Simulation summary

crystal, symmetry, case, theory, remark, computed electronic band gap [eV], measured
Ba1 O6 Pb1 Zr2, Pmm2, -, HSE06@PBE, -, 4.85, -
Ge2 N2 O1, Cmc21, at the lattice parameters of Ti2N2O, LDA, -, 1.13, -
PbZrO3, Pm-3m, -, revPBE, -, 2.54, -
Bi4 Se1 Te2, R-3m, -, PBE, doubtful: so small a gap may close between the k-points, 0.03, -
double perovskite Ba2ScNbO6, Fm-3m, -, r²SCAN, -, 3.22, -
Mg2Br3I, P3m1, at 3 GPa, GW (G0W0 from LDA), -, 4.77, -
Al1 Ga1 In1 P3, P3m1, -2.25% [1-100] uniaxial strain, RPBE, -, 0.99, -
Ge2InSbTe5, P3m1, +0.8% uniaxial strain along [1-100], r2SCAN+rVV10, -, 0.00, -
Cs2TeI6, Fm-3m, +3.6% shear strain between [110] and [001], LDA (VWN), -, 1.06, "unstrained Cs2TeI6 (Fm-3m): optical gap 1.59 eV (approximate, UV-visible diffuse reflectance)"
Hf2TiSe6, -, "sheet, +2% uniaxial strain along a shortest lattice vector", r²SCAN, -, 0.42, -
Hg4 Mg1 S5, I-4, -3% [110] uniaxial strain, r2SCAN+rVV10, -, 0.46, -
In1 N5 Sc4, R-3m, -1% equibiaxial strain in (0001), PBE, -, 0.41, -
Ag1 Hf2, Cmcm, -, MS2, -, 0.00, -
Ga3 In5 Se8, P3m1, "[0001], [1-100] shear strain component = +2.4%", LDA, -, 0.19, -
Br1 Hf1 N1, Pmmn, -, LDA, -, 2.08, -
O7 W1 Zn4, F-43m, -2% equibiaxial strain in (111), LDA, -, 2.60, -
Co1 Nb1 Ru1, Imma, +2% equibiaxial strain in (100), r²SCAN, -, 0.00, -
Mo1 N8 Nb7, Pmm2, +0.8% equibiaxial strain in (010), r²SCAN, -, 0.00, -
Rb2BrI, P4/mmm, -, HSE06, -, 5.02, -
Na1 O6 Y1 Zr2, Pmm2, -, r²SCAN, -, 4.04, -
CaF2, Fm-3m, at 2.5 GPa, B3LYP, -, 9.95, CaF2 (Fm-3m) at ambient pressure: band gap 12.0 eV (approximate value)
beta-SbO2, -, -1.5% [100] uniaxial strain, PBEsol, -, 2.29, "unstrained SbO2 (Pna21): band gap 3.26 eV (powder, UV-vis absorption at room temperature)"
CdCl2-type CoCl2, -, +1.6% [11-20] uniaxial strain, LDA, -, 0.00, "unstrained CoCl2 (R-3m): optical gap 3.35 eV (single crystal, charge-transfer absorption edge)"
zinc-blende SnGe, -, "[110], [001] shear strain component = +1.5%", PBE+SOC, -, 0.00, -
LiNaO, P4/nmm, -0.8% biaxial strain in the (001) plane, GW (G0W0 from LDA), -, 6.04, -
Ge6 S1 Se2 Te3, C2, +0.5% equibiaxial strain in (001), HSE06@PBE, -, 0.60, -
orthorhombic Ba2LaCu3O7, -, "under uniaxial strain of -3% in the [001] direction, other dimensions fixed", PBE, -, 0.00, -
Nb1 O5 Ta1, I4mm, -, HSE06@PBE, -, 3.17, -
fergusonite LuTaO4, C2/c, -0.5% equibiaxial strain in (010), PBE, -, 4.05, -
Co4B3, C2/c, +0.5% uniaxial strain along [001], PBE, -, 0.00, -
Br1 Ga1 S1, Pmmn, -, vdW-DF-cx, -, 1.33, -
O4 Ta1 Y1, Pmn21, -, HSE06, -, 5.95, "O4 Ta1 Y1 (P2/c): optical gap 5.1 eV (at an unstated temperature, from absorption and luminescence, on a powder)"